Q: What does PET-MAD-S 1.6 (machine-learned potential) give for K2HgAs (P63/mmc)?
A: The V/N is 31.5 Å3/atom.

Q: What does GGA-PBEsol give for Rh2CuAl (Pmm2)?
A: The V/N is 13.1 Å3/atom.

Q: What does EAM (force field) give for Ti2MoAl (Fm-3m)?
A: The V/N is 17.5 Å3/atom.

Task: estimate the r2SCAN+rVV10 result for Sb2STe2 (R3m).
Answer: V/N 29.6 Å3/atom

Task: estimate the SevenNet-l3i5 (machine-learned potential) result for CdMgTe2 (P3m1).
Answer: V/N 35.5 Å3/atom

Q: What does GFN1-xTB (tight binding) give for Si7Ge (P-43m)?
A: The V/N is 22.3 Å3/atom.

Task: estimate the PET-OMat-S (machine-learned potential) result for Cd3SeS2 (Cmc21).
Answer: V/N 27.4 Å3/atom

Task: estimate the GGA-PBE result for W2MoSi6 (C222).
Answer: V/N 13.6 Å3/atom

Q: What does PET-MAD-S 1.6+D3(BJ) (machine-learned potential) give for orthorhombic SiS2 (Ibam)?
A: The V/N is 24.6 Å3/atom.
Experiment gives it a volume of 24.96 Å³/atom (diffraction).

Task: estimate the PET-MAD-S 1.6+D3(BJ) (machine-learned potential) result for BiSb3Se3Te3 (Pm).
Answer: V/N 30.5 Å3/atom

Task: estimate the EAM (force field) result for FeCo2Ni5 (Pm).
Answer: V/N 11.0 Å3/atom

Q: What does r2SCAN+rVV10 give for zircon-type CaCrO4?
A: The V/N is 13.4 Å3/atom.
As measured, it has a volume of 13.89 Å³/atom (diffraction).